Simulation summary

formula	space group	case	expt.	theory	remark	result
trigonal AlBPSb	P3m1, trigonal	-	-	MACE-MPA-0 (machine-learned potential)	-	atomic volume 20.2 Å3/atom
C15 yttrium dialuminide	-	-	bulk modulus = 80 GPa	DFT (PBEsol)	-	incompressibility 84 GPa
rock-salt CdS	Fm-3m	-	-	DFT (r2SCAN)	doubtful: it includes the strain energy of another functional's geometry	E − EWZ 86.69 meV/atom
rock-salt barium sulfide	Fm-3m, cubic	+0.8% biaxial strain parallel to (001)	unstrained BaS (NaCl structure, Fm-3m): band gap = 3.81 eV (2 K, indirect, X-Gamma)	hybrid DFT (HSE06)	-	computed E_gap 3.12 eV
tetragonal AlCoRhHf	P4mm, tetragonal	-	-	DFT (PBEsol)	doubtful	electron-phonon coupling constant λ 0.369
tetragonal LiBPbO4	I-4, tetragonal	-	-	PET-OMat-S (machine-learned potential)	-	min. optical phonon freq. at Γ (imag. as negative) 158.1 cm-1; directionally averaged lattice thermal conductivity κL at room temperature 6.687 W/m·K; lattice thermal conductivity κ⊥ (normal to c) at room temperature 6.893 W/m·K; lattice thermal conductivity κL along c at room temperature 6.275 W/m·K; average lattice thermal conductivity of the isotopically pure crystal at room temperature 6.740 W/m·K
trigonal WGeC2	P3m1, trigonal	-	-	DFT (PBEsol)	-	C13 113.7 GPa; C33 451.5 GPa; C44 62.12 GPa; Drude plasma energy ħω_p averaged over directions 3.913 eV; bare in-plane plasma frequency ωp,ab 3.800 eV; unscreened plasma frequency along c 4.130 eV
rock-salt sodium fluoride	Fm-3m, cubic	(001) plane strained biaxially by +1%, remaining dimensions unchanged	-	DFT (PBEsol)	-	strain energy per atom 0.850 meV/atom; average in-plane normal stress (+ tensile, − compressive) 1.151 GPa
zircon-type lutetium arsenate	-	-	-	DFT (PBEsol)	-	electron band mass 0.40 m_0
hexagonal PtNb	P6_3/mmc, hexagonal	-	-	PW91	-	average DOS within approximately ±0.2 eV of the Fermi level 1.038 states/eV per atom; mean Fermi velocity ⟨vF⟩ 3.345 10⁵ m/s
rock-salt titanium carbide	Fm-3m, cubic	-0.8% biaxial strain parallel to (110)	-	PET-OMAD-S (machine-learned potential)	without LO-TO splitting	maximum zone-center phonon frequency (no LO-TO splitting) 539 cm-1
wurtzite CdTe	P63mc	-	CdTe (P63mc): band gap = 1.47 eV (film, UV-Vis absorption)	BLYP	-	computed E_gap 0.44 eV